Computed values

At the DFT-PBE level, B2 MnZn ((001) in-plane biaxial strain of -2.4%) shows a calculated electronic band gap of 0.00 eV.

At the rVV10 level, LuSiGeNbO8 (I-4m2) (at 8 GPa) shows a calculated electronic band gap of 2.97 eV.

According to DFT-PBEsol, a freestanding sheet of Bi₃SbTe₆ (biaxial strain ε∥ = -1.5%) has a calculated electronic band gap of 0.94 eV.

In experiments on TiO2 (phase not stated), the band gap is 3.0 eV (bulk). According to LAK, titanium dioxide (P4₂/nmc) has a calculated electronic band gap of 3.00 eV.

As measured, GaAlO3 (alloy, R-3c) has a band gap of 6.45 eV (film, XPS energy-loss onset). At the DFT-PBE level, GaAlO₃ (R3̄) shows a calculated electronic band gap of 3.63 eV.

According to DFT (LDA), Fe5NiTe6 (P-3m1) (remark: doubtful: it relaxed to a cell whose proportions differ from the given one's by over 8%) has a calculated electronic band gap of 0.00 eV.

In experiments on CuInS1.5Se0.5 (alloy, I-42d), the band gap is 1.3 eV (film, spray pyrolysis). At the DFT-PBEsol level, Cu₂In₂S₃Se (C2) (+0.5% [010] uniaxial strain) shows a calculated electronic band gap of 0.00 eV.

According to DFT-r2SCAN, SnC (P63mc) has a calculated electronic band gap of 1.07 eV.